{"compound": "Y2AlSnGe2", "space_group": "C2/m", "system": "(100) surface, 10.4 Å film", "method": "AM05", "work function [eV]": 2.65}
{"compound": "D022 titanium trialuminide", "system": "(1 0 0) facet, 7.7 Å thick film", "method": "DFT-LDA", "work function [eV]": 4.42}
{"compound": "carbon", "space_group": "R-3m", "system": "isolated sheet, 2L", "method": "DFT-LDA", "work function [eV]": 4.64, "experiment": "C (P63/mmc): work function = 4.8 eV (film, 7 layers, Kelvin probe force microscopy in ultra-high vacuum)"}
{"compound": "PtPdSi", "space_group": "C2/m", "system": "(010) surface, 7.9 Å film", "method": "DFT (PBEsol)", "work function [eV]": 5.07}
{"compound": "cesium", "system": "slab cut parallel to the (110) plane, thickness ≈ 8 Å, Rb substituted for the outermost Cs", "method": "r²SCAN+D3(BJ)", "work function [eV]": 2.22}
{"compound": "Ba2Sb (barium antimonide)", "space_group": "I4/mmm", "system": "(1 0 0) facet, 10.6 Å thick film", "method": "DFT (PBE)", "work function [eV]": 2.14}
{"compound": "PdPtSbI", "space_group": "P3m1", "system": "(11-20) facet, 8.5 Å thick film", "method": "DFT (PBE)", "work function [eV]": 4.60}
{"compound": "tungsten disulfide", "system": "Br on the S site in a sheet, 1 out of 24", "method": "DFT (r2SCAN)", "remark": "doubtful", "work function [eV]": 4.04}
{"compound": "lutetium nickel borocarbide", "space_group": "I4/mmm", "system": "(1 0 0) facet, 5.2 Å thick film", "method": "DFT (r2SCAN)", "work function [eV]": 4.25}
{"compound": "CoAuGeSi", "space_group": "Pmn21", "system": "(100) surface, 3.6 Å film", "method": "DFT (PBEsol)", "work function [eV]": 4.65}
{"compound": "TiPdSi2 (titanium palladium silicide)", "space_group": "Pmn2_1", "system": "(1 0 0) facet, 7.8 Å thick film", "method": "WC", "work function [eV]": 4.48}
{"compound": "KSnAs (potassium tin arsenide)", "space_group": "P6_3mc", "system": "(10-10) facet, 14.2 Å thick film", "method": "revTPSS", "remark": "doubtful: the cells may differ in a second way, such as a distortion that only some of them made, so their differences needn't come from the stated change", "work function [eV]": 3.33}
{"compound": "MoReS2Se2", "space_group": "Cm", "system": "isolated sheet, 2L", "method": "vdW-DF-cx", "remark": "doubtful", "work function [eV]": 4.64}
{"compound": "eta-AuSn4", "space_group": "Ccce", "system": "(0 0 1) facet, 6.4 Å thick film", "method": "DFT (r2SCAN)", "work function [eV]": 4.16}
{"compound": "PtTe (platinum telluride)", "space_group": "R-3m", "system": "(11-20) facet, 4.0 Å thick film", "method": "DFT (PBEsol)", "work function [eV]": 4.50}
{"compound": "NbAlMo intermetallic", "space_group": "P3m1", "system": "(11-20) facet, 9.0 Å thick film", "method": "DFT (PBEsol)", "work function [eV]": 4.51}